Calculated properties

Compound  Symmetry  System  Method  Result  experiment
trigonal Te  P3121  (0001) surface, 6.0 Å film  DFT-PBE  γ_surf 0.19 J m⁻²  -
trigonal GaInPAs  P3m1, No. 156  zinc on the indium site (Zn_In), 1 out of 9  PET-OMat-S+D3(BJ) (machine-learned potential)  substitution energy E_sub 0.14 eV  -
YPtSb  F-43m  -  r²SCAN+rVV10  calculated Eg 0.55 eV  band gap = 0.16 eV (high-temperature resistivity)
rhombohedral SrBaF2I2  R-3m, No. 166  (11-20)-oriented surface, 6.4 Å thick  DFT-PBEsol  γ_surf 0.16 J m⁻²  -